formula & space group & case & method & remark & result & lab value \\
\hline
HfTiO4 & I-4m2 & +0.8% biaxial strain in the (001) plane & LDA & - & lowest optical phonon at the zone centre (negative if imaginary) -99.94 cm⁻¹ & - \\
AuAg$_9$In$_2$ & Cmmm & +3.38% shear strain between [001] and [010] & PBE & - & calculated band gap 0.00 eV & - \\
Sn$_2$SSe & Pmm2 & -1.5% uniaxial strain along [001] & LDA & - & calculated band gap 0.00 eV & - \\
Co$_6$Pd & C2/m & +2.4% biaxial strain in the (001) plane & PBEsol & - & lattice constant a 8.101 Å; lattice constant b 3.618 Å; lattice constant c 5.439 Å; density 9.654 g/cm³; mean distance to the nearest neighbour 2.408 Å; shortest distance from Pd to its first shell of neighbours 2.529 Å & - \\
NiAuSn$_8$ & C222 & -2% biaxial strain in the (001) plane & LDA & - & longest distance from Ni to its first shell of neighbours 2.669 Å; strain normal to the (001) plane 1.175 % & - \\
AlP & R-3m & on the lattice of GaP & PBE & - & mean distance to the nearest neighbour 2.304 Å; mean distance from the Al site to its 4 nearest neighbours 2.433 Å & - \\
Sc$_3$InAl$_2$N$_6$ & C2 & -3% uniaxial strain along [001], other dimensions held & PET-OMat-S (machine-learned potential) & - & energy relative to the unstrained cell 12.61 meV/atom; uniaxial stress, positive in tension -12.94 GPa & - \\
willemite-II Si3N4 & I-43d & -1% uniaxial strain along [001] & GFN1-xTB (tight binding) & - & energy relative to the unstrained cell 0.633 meV/atom; uniaxial stress, positive in tension -1.924 GPa & - \\
MoTi & Pm$\bar{3}$m & - & PBEsol & - & density of states within about 0.2 eV of the Fermi level 1.684 states/eV per atom; mean Fermi velocity 4.338 10⁵ m/s; shear modulus (Hill average) 16.56 GPa; Young's modulus (Hill average) 48.23 GPa; elastic constant C11 238.3 GPa; elastic constant C12 159.2 GPa & - \\
LiLa$_2$Ni$_2$ & P4/mbm & - & PBE & - & net moment 0.00 μB/atom & - \\
SnGe & Fmmm & +3.6% shear strain between [100] and [010] & PBEsol & - & density of states within about 0.2 eV of the Fermi level 0.389 states/eV per atom; mean Fermi velocity 8.911 10⁵ m/s & - \\
Ti$_2$V$_2$Mn$_2$FeCo & P4mm & - & AM05 & doubtful: it includes the strain energy of another functional's geometry & energy of formation -0.32 eV/atom & - \\
ZrTa$_3$Si$_4$ & Pm & +3.6% shear strain between [001] and [010] & PBE & - & density of states within about 0.2 eV of the Fermi level 0.475 states/eV per atom & - \\
In$_2$Al$_2$P$_3$As & R3m & -1.2% biaxial strain in the (0001) plane & PBE & doubtful & mean electron mass 0.11 m_e & - \\
W$_3$VS$_4$Se$_4$ & P$\bar{6}$m2 & - & PBE & - & density of states within about 0.4 eV of the Fermi level 0.218 states/eV per atom; spin polarisation near the Fermi level -22.88 %; largest spin moment on one atom 0.546 μB & - \\
lead diselenite (PbSe$_2$O$_5$) & P2$_1$/c & - & HSE06@PBE & - & calculated smallest direct gap 4.557 eV & - \\
calcium metavanadate (CaV$_2$O$_6$) & C2/m & at 6 GPa & PET-OMat-S (machine-learned potential) & - & volume 12.0 Å³/atom & - \\
Ta$_3$Nb$_3$Si$_4$ & Amm2 & - & MACE-MPA-0 (machine-learned potential) & - & energy of formation -0.63 eV/atom & - \\
Li$_3$In$_2$ & P$\bar{3}$m1 & - & SevenNet-0 (machine-learned potential) & - & volume 20.0 Å³/atom & Li3In2 (R-3m): volume 19.18 Å³/atom (diffraction) \\
SnHfSiO$_6$ & P2 & -1.5% uniaxial strain along [010] & HSE06@PBE & - & calculated smallest direct gap 5.385 eV & - \\
zinc silicon nitride (ZnSiN$_2$) & P$\bar{6}$m2 & - & r2SCAN+rVV10 & - & volume 11.7 Å³/atom & - \\
rock-salt SiC & Fm-3m & +3.6% uniaxial strain along [111] & GFN1-xTB (tight binding) & - & calculated band gap 2.44 eV & unstrained SiC (8-layer polytype, P63mc): band gap 2.8 eV (optical) \\
Cs2CuAsBr6 & Fm-3m & - & PBE & - & lowest optical phonon at the zone centre (negative if imaginary) -35.97 cm⁻¹ & - \\
In$_3$PAsSb & P3m1 & - & MACE-MPA-0 (machine-learned potential) & - & shear modulus (Hill average) 18.84 GPa; Young's modulus (Hill average) 50.13 GPa; elastic constant C11 80.51 GPa; elastic constant C12 36.32 GPa; elastic constant C13 31.36 GPa; elastic constant C33 84.80 GPa & - \\
SrPbZr$_2$O$_6$ & Pmm2 & at 5 GPa & PBE & - & longest distance from Sr to its first shell of neighbours 2.817 Å; change in volume -3.646 % & - \\
WIrO4 & Cmmm & -0.8% uniaxial strain along [010] & LDA & - & density of states within about 0.2 eV of the Fermi level 0.273 states/eV per atom; energy relative to the unstrained cell 1.198 meV/atom; uniaxial stress, positive in tension -3.416 GPa & - \\
SnSi$_2$O$_6$ & C2/c & +0.5% biaxial strain in the (100) plane & rigid-ion Morse (force field) & - & energy relative to the unstrained cell 0.521 meV/atom; mean in-plane stress, positive in tension 1.360 GPa & - \\
TaNbS$_4$ & P$\bar{3}$m1 & +2.4% uniaxial strain along [1-100] & PBE+D3(BJ) & - & lattice constant a 3.381 Å; lattice constant c 22.92 Å; density 5.970 g/cm³; mean distance to the nearest neighbour 2.469 Å; shortest distance from Nb to its first shell of neighbours 2.469 Å; longest distance from Nb to its first shell of neighbours 2.480 Å & - \\
SnGe$_3$Te$_4$ & R$\bar{3}$m & - & PET-OMat-S (machine-learned potential) & - & volume 28.4 Å³/atom & - \\
YTaBr$_2$Cl$_6$ & P1 & +0.5% uniaxial strain along [001] & HSE06@PBE & - & calculated smallest direct gap 3.090 eV & - \\
Na$_2$TaNbO$_6$ & P4/m & - & PBE & doubtful & hole mass (harmonic mean over directions) 1.661 m_e & - \\
TaPd$_3$ & Pm$\bar{3}$m & on the lattice of TaRh3 & r²SCAN & without LO-TO splitting & top optical phonon 232 cm-1 & - \\